According to DFT-PBEsol, In₃NAsSb (P3m1) (remark: doubtful: it includes the strain energy of another functional's geometry) has a formation energy of 0.2 eV per atom.
At the DFT (r2SCAN) level, Si₂CGe (Pmn2₁) (remark: doubtful: it includes the strain energy of another functional's geometry) shows a formation energy of 0.2 eV per atom.
According to DFT (r2SCAN), La4Hf3TiO14 (R-3m) (remark: doubtful: it includes the strain energy of another functional's geometry) has a formation energy of -3.9 eV per atom.
At the PBEsol+D3(BJ) level, antimony trisulfide (C2/m) (remark: doubtful: it includes the strain energy of another functional's geometry) shows a formation energy of -0.4 eV per atom. In the lab, Sb2S3 (phase not stated) shows a formation enthalpy of -33.9 kcal/mol (lilac form; from rhombic S).
According to DFT (LDA), ordered AlP₀.₅Sb₀.₅ (R3m) (remark: doubtful: it includes the strain energy of another functional's geometry) has a formation energy of -0.3 eV per atom.
According to MACE-MPA-0 (machine-learned potential), MgAl7 (P-6m2) has a formation energy of 0.0 eV per atom.
At the DFT-PBEsol level, 2H-gallium phosphide shows a formation energy of -0.4 eV per atom. Measurements on GaP (F-43m) find a formation enthalpy of -103.2 kJ/mol (298 K, tin solution calorimetry).
At the DFT-PBE level, MgPb₄SnSe₅S (Pm) shows a formation energy of -0.6 eV per atom.